formula & space group & case & method & remark & result & measured \\
\hline
Zr$_2$Mg$_2$C & P-3m1 & - & r²SCAN & - & shear modulus 44 GPa; Young's modulus 110 GPa & - \\
hexagonal neodymium(III) hydroxide & - & - & HSE & 4f levels left out & calculated least direct gap 5.43 eV & - \\
CaIrIn4 & Pmma & - & r²SCAN & - & shear modulus 40 GPa; Young's modulus 102 GPa & - \\
Ba$_3$P$_2$Te$_6$ & R-3c & - & r²SCAN & - & net moment 0.00 μB/atom & - \\
Al$_2$HgTeSe$_3$ & P1 & - & r2SCAN+rVV10 & - & energy of formation -0.71 eV/atom & - \\
NaCaBiMoO6 & P21 & (20-1) surface & r²SCAN & - & surface energy 0.31 J/m2 & - \\
Cu$_4$AgI$_5$ & I-4 & - & r²SCAN & - & density 5.75 g/cm³; energy above competing phases 23 meV/atom; cohesive energy 2.68 eV/atom & - \\
Ti13Nb4O4N15 & P-3m1 & no spin & r²SCAN & - & volume 10.2 Å³/atom & - \\
TiNi6Pt4ZnAl8 & I-4 & - & GGA-PBEsol & - & energy of formation -0.73 eV/atom & - \\
SnBi$_{12}$O$_{20}$ & I23 & - & HSE & - & calculated band gap 3.51 eV & band gap 2.86 eV (powder, 295 K, diffuse reflectance) \\
Pd$_5$YRb$_2$As$_2$ & Cmcm & - & r²SCAN & - & net moment 0.00 μB/atom & - \\
In3SbSe3 & Pnma & - & HSE & - & calculated band gap 1.06 eV & - \\
TaNbV25N27 & P-6m2 & - & r²SCAN & - & net moment 0.00 μB/atom & - \\
ReMoP$_2$ & Pmc2$_1$ & - & revTPSS & - & volume 13.8 Å³/atom & - \\
AlZr3Ge2Te3 & Pmmn & - & r2SCAN+rVV10 & - & energy of formation -0.87 eV/atom & - \\
Li6WO6 & R-3 & (10-11) surface & GGA-PBEsol & - & surface energy 0.53 J/m2 & - \\